Calculated properties

According to MS-B86bl, Al3 Ga1 P2 Sb2 (#115) (+2% axial strain along [001] at fixed cross-section) has a calculated energy band gap of 1.07 eV.

At the DFT-r2SCAN level, Ni2 O7 Pb1 Sn2 (#139) (remark: not the ground state) shows a formation energy of -1.43 eV/atom.

At the DFT-HSE06 level, Ga3 Hf1 Zn3 (#166) shows a calculated energy band gap of 0.00 eV.

According to r2SCAN50, SrZrPb2O7 (C2) has a calculated lowest direct bandgap of 4.994 eV.

According to r2SCAN+D4, Ba1 Br1 Lu1 O6 (#149) has a cell volume per atom of 15.5 Å³ per atom.

At the r2SCAN+D3(BJ) level, Hf3Te2 (I4/mmm) (-0.75% biaxial strain in the (001) plane) shows a lattice constant a of 3.655 Å, a c-axis length of 18.28 Å, a density of 10.76 g/cc, an average nearest-neighbor distance ⟨d_NN⟩ of 2.930 Å, a shortest Te–X distance (X in the first shell) of 2.904 Å and a maximum first-shell bond length around tellurium of 3.035 Å. In experiments on unstrained Hf3Te2 (I4/mmm), a = 3.684, c = 17.901 Å (cell quoted from ICSD entry 75936).

According to DFT-PBEsol, Nb1 Sc1 W4 (#216) has a lowest zone-centre optic mode frequency (negative when imaginary) of 127.8 cm^-1, an electron-phonon coupling strength λ of 0.200 and an average distance an electron travels between collisions at room temperature of 16.82 nm.

According to SOGGA, C1 Mg1 Sc1 Sn1 Ti1 (#47) has an average DOS within approximately ±0.2 eV of the Fermi level of 0.576 states/eV per atom.